Calculated properties

CaSnTe2 (P4/mmm) by PBEsol → lowest optical-branch frequency at the BZ center (negative for an imaginary mode) 26.60 1/cm
NO2TiY (I2_12_12_1) by r2SCAN+D3(BJ) → heat of formation -3.02 eV atom⁻¹
Al2InN3 (Imm2), +3.6% biaxial strain in the (001) plane, other dimensions held by revPBE0 → calculated energy gap 3.35 eV
CrCu2GaO4 (C2/m) by PBEsol → heat of formation -1.41 eV atom⁻¹
GeNiPd (P4/nmm), -1.5% biaxial strain in the (110) plane by MGGAC → density of states within about 0.2 eV of the Fermi energy 0.161 states/eV per atom
AuNi4 (R-3m), at 6 GPa by HSE06 (remark: doubtful: the cell isn't fully relaxed) → V/N 12.5 Å^3/atom
HfS6TiZr (P3m1), +1.5% uniaxial strain along [11-20] by PET-OMat-S+D3(BJ) (machine-learned potential) → V/N 20.7 Å^3/atom
CdS (R3m), +0.75% biaxial strain in the (0001) plane by LDA → V/N 24.2 Å^3/atom [observed: unstrained CdS (F-43m): volume 24.81 Å³/atom (diffraction)]
CuLuO2Y (I4mm) by HSE06 → heat of formation -2.43 eV atom⁻¹
Au5Y (P6/mmm) by HSE06 → lowest optical-branch frequency at the BZ center (negative for an imaginary mode) -37.95 1/cm
NiPtW (I4mm) by optB86b-vdW → bulk resistivity × MFP, basal plane 6.479 10⁻¹⁶ Ω m², ρ0λ along c 9.930 10⁻¹⁶ Ω m²
GaHf2Ti (P4/mmm) by PBEsol → B0 120 GPa
ScSb3Se4Te2 (Cm) by rVV10 (remark: without LO-TO splitting) → top zone-centre optical mode 223 1/cm
As2CaLaPd2 (P-3m1), +1.2% uniaxial strain along [11-20] by r2SCAN+D3(BJ) → calculated energy gap 0.00 eV
BeO (P42/mnm) by evGW@r2SCAN → calculated energy gap 11.05 eV [observed: BeO (P63mc): band gap 10.59 eV (ground-state structure, not zinc-blende)]
CdSe7Zn6 (R3m) by r2SCAN+D4 (remark: doubtful: it includes the strain energy of another functional's geometry) → heat of formation -0.81 eV atom⁻¹
AlCuNi2 (P4/mmm) by r2SCAN+rVV10 → heat of formation -0.38 eV atom⁻¹ [observed: AlCuNi2 (alloy, Pm-3m): formation enthalpy -155.6 kJ/mol (high-temperature direct reaction calorimetry)]
AsSr4 (Pm-3m) by r²SCAN (remark: doubtful) → resistivity ρ at 300 K 124.9 uOhm cm
NbS2Se2Sn (P-3m1), -2.4% biaxial strain in the (0001) plane by r2SCAN+D3(BJ) (remark: without LO-TO splitting) → top zone-centre optical mode 385 1/cm
F2GaO6ScSe2 (Pm) by r2SCAN+D3(BJ)-ATM (remark: doubtful) → mh* (harmonic average over directions) 2.237 m₀
BeTe3Zn2 (Cc) by r²SCAN → heat of formation -0.52 eV atom⁻¹
GaGeIr2Sr2 (P4mm) by PET-OMAD-S (machine-learned potential) (remark: without LO-TO splitting) → top zone-centre optical mode 226 1/cm
MgO4W (Cmcm) by PBEsol (remark: without LO-TO splitting) → top zone-centre optical mode 975 1/cm [observed: MgO4W (wolframite, P2/c): highest zone-centre phonon 916.8 cm⁻¹ (298 K, highest Raman-active mode, Ag; infrared modes not listed, Raman spectroscopy)]
BiPZn (I2_12_12_1) by MACE-MPA-0 (machine-learned potential) (remark: without LO-TO splitting) → top zone-centre optical mode 268 1/cm
Pb3Sn3S2Se4 (P-3m1), +1.5% uniaxial strain along [1-100] by r²SCAN → V/N 27.6 Å^3/atom
CO3Rb (R-3c) by SevenNet-l3i5 (machine-learned potential) (remark: without LO-TO splitting) → top zone-centre optical mode 1398 1/cm
beta-OPb (Pbcm) by rev-vdW-DF2 → V/N 19.4 Å^3/atom [observed: volume 19.30 Å³/atom (diffraction)]
As2BaHf2 (I4/mmm) by optB86b-vdW → calculated energy gap 0.00 eV
ScTi2N (Cmmm) by LDA → heat of formation -1.16 eV atom⁻¹
Cd6SSeTe4 (P3m1) by PET-MAD-S 1.6 (machine-learned potential) (remark: without LO-TO splitting) → top zone-centre optical mode 267 1/cm
Br3Cl3GeRbSc (P1) by r²SCAN → heat of formation -1.78 eV atom⁻¹
FrK2O4Ta (I-42m) by HISS → second-order elastic constant C13 25.62 GPa, second-order elastic constant C33 30.90 GPa, second-order elastic constant C44 12.40 GPa, VRH Poisson's ratio 0.340, isotropic aggregate VP 3.025 km s⁻¹, speed of sound (shear waves, polycrystal) 1.489 km s⁻¹